Within DFT-PBEsol, ZnO (under +4.5% shear between [0001] and [1-100]) is found to have a strain energy of 2.672 meV/atom and a shearing stress of 1.595 GPa.
cubic Mn3ZnO4 in P-43m was studied in PET-OMat-S (machine-learned potential) (remark: not the ground state), where its isotropic shear modulus μ (Hill approximation) equals 30.20 GPa, its VRH Young's modulus equals 82.90 GPa, its highest zone-center phonon frequency of the computed cell equals 478.4 cm-1, its energy relative to the composition-weighted average of ZnO and MnO in their F-43m forms equals -5.087 meV/atom, its Poisson's ratio (Hill) equals 0.373 and its polycrystalline P-wave velocity equals 5.790 km s⁻¹.
Within DFT (LDA), tetragonal IrRhSn4 in P4/mmm (remark: doubtful: it includes the strain energy of another functional's geometry) is found to have an enthalpy of formation of -0.4 eV atom⁻¹.
GaN was studied in DFT-PBEsol, where its volume per atom equals 11 Å³/atom. In experiments on it, the volume is 11.52 Å³/atom (diffraction).
Within DFT (LDA), KZn2BS3Cl2 in R32 is found to have a volume per atom of 22 Å³/atom.
Within DFT-PBEsol, tetragonal Cu2ZnHfSe4 in I-4 is found to have an enthalpy of formation of -0.6 eV atom⁻¹.
Within DFT-r2SCAN, cubic TaCo2Ga in Fm-3m (biaxially strained by -3.6% in the (001) plane) is found to have a density ρ of 12.19 g/cm^3, a mean NN distance of 2.540 Å, a shortest Ta nearest-neighbour distance of 2.540 Å, a longest center-to-vertex distance in the Ta coordination polyhedron of 2.540 Å and a strain perpendicular to the (001) plane of 4.595 %.
monoclinic WV2S2Se4 in Cm was studied in PBEsol+SOC, where its D(E) averaged from about 0.2 eV below to about 0.2 eV above E_F equals 0.482 states/eV per atom, its largest atomic spin magnetic moment equals 0.641 Bohr magnetons and its largest single-atom μ_orb (magnitude) equals 0.005 Bohr magnetons.
monoclinic Ta6O in C2/m (external pressure of 5 GPa) was studied in MACE-MPA-0 (machine-learned potential), where its lowest optical phonon frequency at Γ (imaginary shown as negative) equals 90.89 cm-1.
hexagonal BaTe in P63/mmc was studied in DFT (LDA), where its calculated E_g^dir equals 1.567 eV.
monoclinic Rb2LiIrI4Br2 in C2/m was studied in DFT-r2SCAN, where its mean separation ⟨d⟩ between bromine and its 2 closest neighbors equals 2.545 Å and its mean separation ⟨d⟩ between iodine and its 2 closest neighbors equals 2.863 Å.
orthorhombic ZrWSi in Fmmm was studied in DFT-PBEsol, where its volume per atom equals 16 Å³/atom.
Within DFT-r2SCAN, Co2Ni3Ag in P4/mmm (+0.75% biaxial strain in the (001) plane) (remark: without LO-TO splitting) is found to have a highest phonon wavenumber at q = 0 (without LO–TO splitting) of 271 cm-1.
Within DFT-PBEsol, orthorhombic InGa4Sb5 in Imm2 is found to have an enthalpy of formation of -0.1 eV atom⁻¹.
WTiSi3C5 in P3m1 (-1.6% uniaxial strain along [11-20]) was studied in DFT-r2SCAN (remark: doubtful: the cells may differ in a second way, such as a distortion that only some of them made, so their differences needn't come from the stated change), where its D(E) averaged from about 0.2 eV below to about 0.2 eV above E_F equals 0.229 states/eV per atom, its strain energy equals 0.644 meV/atom and its uniaxial stress (tension positive) equals -4.266 GPa.
orthorhombic MgCrO4 in Cmcm was studied in DFT-r2SCAN, where its density ρ equals 3.221 g/cm^3, its mean NN distance equals 1.707 Å, its length of lattice vector a equals 5.485 Å, its b equals 8.315 Å, its lattice parameter c equals 6.344 Å and its average Cr-site bond length (4 nearest neighbors) equals 1.642 Å. Experimentally, it has a = 5.497, b = 8.368, c = 6.147 Å (diffraction, on the paper's own axes).